Calculated properties

ScY<sub>3</sub>P<sub>4</sub> (No. 221) by PBEsol -> mean atomic volume 21.1 Å³ per atom
SnPt<sub>2</sub>Ti<sub>2</sub>Si (No. 115) by LAK -> mean atomic volume 18.7 Å³ per atom
VSrF<sub>6</sub> (No. 166) by r2SCAN-L -> mean atomic volume 12.6 Å³ per atom
Al<sub>2</sub>Bi<sub>2</sub>BaO<sub>7</sub> (No. 155), (0001) plane strained biaxially by +0.75% by r²SCAN -> mean atomic volume 17.9 Å³ per atom
Cd<sub>2</sub>Zn<sub>2</sub>SeS<sub>3</sub> (No. 1) by PBEsol -> mean atomic volume 21.8 Å³ per atom
CrTe<sub>2</sub> (chromium ditelluride) (No. 194) by LDA (remark: not the ground state; doubtful) -> mean atomic volume 23.4 Å³ per atom
Ti2WIn (P4/mmm), +1% uniaxial strain along [110] by HSE06 -> mean atomic volume 17.4 Å³ per atom
Co3Ni2 (C2/m) by r²SCAN -> mean atomic volume 10.6 Å³ per atom
NbNiPd (I4mm) by HSE06 -> mean atomic volume 14.4 Å³ per atom
BiLi<sub>2</sub>NaBr<sub>6</sub> (No. 146) by PET-OMat-S (machine-learned potential) -> mean atomic volume 29.1 Å³ per atom
CuAg<sub>2</sub>Mo<sub>2</sub> (No. 107), at 8 GPa by HSE06 -> mean atomic volume 14.6 Å³ per atom
FeAsTe (No. 14) by LAK -> mean atomic volume 18.9 Å³ per atom
β-lead(II) oxide (No. 57) by r2SCAN+rVV10 -> mean atomic volume 19.2 Å³ per atom [lab value: volume = 19.22 Å³/atom (diffraction)]
Rb<sub>4</sub>HClBr<sub>2</sub> (No. 10), -3% uniaxial strain parallel to [001] by PBEsol -> mean atomic volume 35.4 Å³ per atom
Al<sub>4</sub>Ga<sub>3</sub>InP<sub>8</sub> (No. 160) by r²SCAN -> mean atomic volume 21.1 Å³ per atom
WNb<sub>2</sub>B<sub>6</sub> (No. 166) by LDA -> mean atomic volume 8.7 Å³ per atom